| Compound | Space group | System | Theory | Remark | Result | measured |
|---|---|---|---|---|---|---|
| double perovskite MgLa2TiO6 | - | - | DFT (PBE) | - | shortest distance from O to its first shell of neighbours 1.973 Å; longest distance from O to its first shell of neighbours 2.105 Å | - |
| β-CoGa | - | - | DFT (PBE) | without LO-TO splitting | top optical phonon 230 cm⁻¹ | - |
| α-cristobalite SiO2 | P41212 | - | Tersoff (force field) | - | volume 15.3 Å³ per atom | volume = 14.35 Å³/atom (diffraction) |
| Mn2PI | P-6m2 | - | DFT (PBE) | not the ground state | lattice constant a 3.705 Å; lattice constant c 6.740 Å; density 5.549 g/cm³; mean distance to the nearest neighbour 2.614 Å | - |
| Ga4Al3PAs6 | R3m | at 6 GPa | DFT (PBEsol) | - | change in volume -6.832 % | - |
| Al2AsSb | R3m | - | DFT (PBEsol) | - | energy of formation -0.24 eV per atom | - |
| ZrSiGe2 | R3m | - | DFT (PBE) | - | energy of formation 0.26 eV per atom | - |
| ordered Cs0.5Na0.5I | P-3m1 | - | MACE-MPA-0 (machine-learned potential) | - | elastic constant C44 6.11 GPa; Poisson's ratio (Hill average) 0.296; longitudinal speed of sound in a polycrystal 2.202 km/s; transverse speed of sound in a polycrystal 1.186 km/s; elastic Debye temperature 109.8 K | - |
| titanium nickel silicide (TiNiSi4) | Amm2 | at 7.5 GPa | DFT (PBEsol) | - | volume 12.4 Å³ per atom | - |
| Ge5SiN8 | R-3m | -3% biaxial strain in the (0001) plane | DFT (PBE) | - | strain normal to the (0001) plane 0.892 % | - |
| SiWO5 | I4mm | - | r2SCAN meta-GGA | - | energy of formation -2.35 eV per atom | - |
| Ti-Co compound TiCo | Pm-3m | +1.5% biaxial strain in the (001) plane, other dimensions held | PET-OMat-S (machine-learned potential) | - | lowest optical phonon at the zone centre (negative if imaginary) 203.6 cm⁻¹ | - |
| yttrium chromium fluoride (YCrF7) | P21 | - | PBE+U | - | volume 14.5 Å³ per atom | - |
| Be3ZnS2Se2 | I4/mmm | - | PET-MAD-S 1.6 (machine-learned potential) | - | energy of formation -0.45 eV per atom | - |
| MgB2HfO6 | R-3 | - | HSE03 | - | calculated band gap 6.53 eV | - |
| monoclinic GaAlO3 | C2/m | - | DFT (PBE) | - | calculated band gap 3.25 eV | GaAlO3 (alloy, R-3c): band gap = 6.45 eV (film, XPS energy-loss onset) |